Calculated properties

formula & symmetry & case & method & remark & result & expt. \\
\hline
HgMg4ZnS4Se2 & Cm & - & r2SCAN meta-GGA & - & avg. distance from Zn to its 4 NNs 2.418 Å; avg. distance from Mg to its 4 NNs 2.488 Å & - \\
NbTaHfC3 & I4mm & - & r2SCAN meta-GGA & - & average volume per atom 11.6 Å3/atom & - \\
theta-aluminium oxide (100) & C2/m & film thickness 5.7 Å & DFT (PBEsol) & - & mean distance to the closest neighbouring atom 1.796 Å; extent of the slab's atomic coordinates along the surface normal 3.925 Å; min. internuclear distance 1.778 Å & - \\
cadmium(II) chloride & R-3m & 2D form, 2-layer slab & HSE06@PBE & - & ionization energy 8.94 eV & - \\
CdZnSeTe & R3m & (11-20) surface, 8.6 Å film & DFT (PBEsol) & - & mean distance to the closest neighbouring atom 2.500 Å; extent of the slab's atomic coordinates along the surface normal 6.880 Å; min. internuclear distance 2.378 Å & - \\
copper monoselenide & Pmmn & 2D form, 4-layer slab & DFT-LDA & - & cleavage energy 0.31 J m⁻² & - \\
Sn3SiGeC3 & P3m1 & - & DFT-LDA & - & electronic density of states near the Fermi level (within about 0.4 eV) 0.204 states/eV per atom & - \\
tin tetrafluoride & I4/mmm & 2D form, layer number N = 1 & GLLB-SC & - & computed smallest valence-to-conduction band gap at the same k-point 8.211 eV & - \\
cadmium(II) selenide (11-20) & P6_3/mmc & film thickness 8.1 Å & DFT (PBE) & - & EA 4.93 eV & CdSe (P63mc): electron affinity = 4.95 eV (approximate value) \\
YSn3 & Pm-3m & - & PBEsol+SOC & - & computed band gap 0.00 eV & - \\
beta-trisilicon tetranitride & - & - & HSE06+D3(BJ) & - & computed largest energy gap near the Fermi level 5.790 eV; computed electronic gap between occupied and empty levels 5.790 eV & Si3N4 (amorphous): band gap = 5.0 eV (stoichiometric) \\
B1 tantalum monocarbide & - & neutral tantalum-site vacancy (V_Ta), simulation box of 32 atoms & DFT (PBE) & - & mean outward relaxation of the nearest neighbours around the defect 0.017 Å; greatest distance moved by any host atom 0.065 Å & - \\
TiAlO3 & R3c & - & BLYP & doubtful: it includes the strain energy of another functional's geometry & ΔE_mix vs. R-3c Al2O3 and R-3c Ti2O3 114.4 meV/atom & - \\
VCoNiSi3 & R3m & (11-20) surface, 5.7 Å film & MACE-MPA-0 (machine-learned potential) & - & E_surf 1.69 J m⁻² & - \\
ScYLa2O6 & Cm & - & DFT (PBE) & doubtful & hole eff. mass (directional harmonic avg.) 2.452 m_0 & - \\
Sn & P63/mmc & P substituting for Sn (site 1 of 2), 12.5% P & r2SCAN meta-GGA & - & lattice parameter a 4.621 Å; unit cell dimension c 14.45 Å; ⟨d_NN⟩ (dopant site, 4-fold coordination) 2.673 Å; relative change in volume per atom -5.613 % & - \\
ZrSeTe & P3m1 & - & PBE+D3(BJ) & - & average volume per atom 26.5 Å3/atom & - \\
hafnium titanate (100) & C2/m & film thickness 5.0 Å & DFT (PBEsol) & - & mean distance to the closest neighbouring atom 1.959 Å; extent of the slab's atomic coordinates along the surface normal 3.832 Å; min. internuclear distance 1.889 Å & - \\
Ta2Se3S & P3m1 & - & PBE+D3(BJ) & - & lattice parameter a 3.409 Å; unit cell dimension c 12.13 Å & - \\
Nb2TaK3O9 & Cmmm & - & MACE-MPA-0 (machine-learned potential) & - & formation energy -2.67 eV per atom & - \\
Al3In2P4As (11-20) & R3m & film thickness 6.0 Å & DFT (PBEsol) & - & E_surf 0.84 J m⁻² & - \\
Ni2CoMn & Pmmm & - & DFT-LDA & not the ground state & lattice parameter a 2.387 Å; unit-cell edge length b 3.527 Å; unit cell dimension c 4.811 Å; theoretical density 9.480 g/cm³; mean distance to the closest neighbouring atom 2.387 Å; min. internuclear distance 2.386 Å & - \\
GaAl5Te3Se3 & - & 2D form & rSCAN & doubtful & EA 3.52 eV & - \\
BiAsSb2S6 & Cm & - & DFT-LDA & doubtful: it relaxed to a cell whose proportions differ from the given one's by over 8% & average volume per atom 22.4 Å3/atom & - \\
layered hexagonal aluminium nitride (11-20) & - & film thickness 9.9 Å & DFT (PBE) & - & EA 2.69 eV & AlN (phase not stated): electron affinity = 1.9 eV (clean surface, approximate) \\
C15 ScIr2 & Fd-3m & Zr substituting for Sc, 1 in 8 & DFT (PBE) & - & substitution energy 0.09 eV & - \\
ZnMg4O5 (001) & Immm & film thickness 22.4 Å & RPBE & - & EA 2.06 eV & - \\
ZnSnS2 & R3m & - & DFT-LDA & - & computed smallest valence-to-conduction band gap at the same k-point 0.953 eV & - \\
CdPt2Sr2 (100) & Immm & film thickness 4.5 Å & r2SCAN meta-GGA & - & electronic density of states near the Fermi level (within about 0.2 eV) 0.332 states/eV per atom & - \\
GeSiO4 & C222_1 & neutral antisite silicon on the germanium sublattice (Si_Ge), simulation box of 24 atoms & vdW-DF-cx & - & computed largest energy gap near the Fermi level 4.458 eV; computed electronic gap between occupied and empty levels 4.458 eV & - \\
elemental silicon & - & substitutional aluminum (Al_Si), 1 in every 32 substituted & DFT (PBEsol) & - & lattice parameter a 5.454 Å; ⟨d_NN⟩ (dopant site, 4-fold coordination) 2.427 Å; relative change in volume per atom 0.774 % & - \\
Zn2MgO3 & R3 & - & optB88-vdW & - & computed largest energy gap near the Fermi level 1.661 eV; computed electronic gap between occupied and empty levels 1.661 eV & Zn2MgO3 (alloy, P63mc): band gap = 3.99 eV (film, optical transmission) \\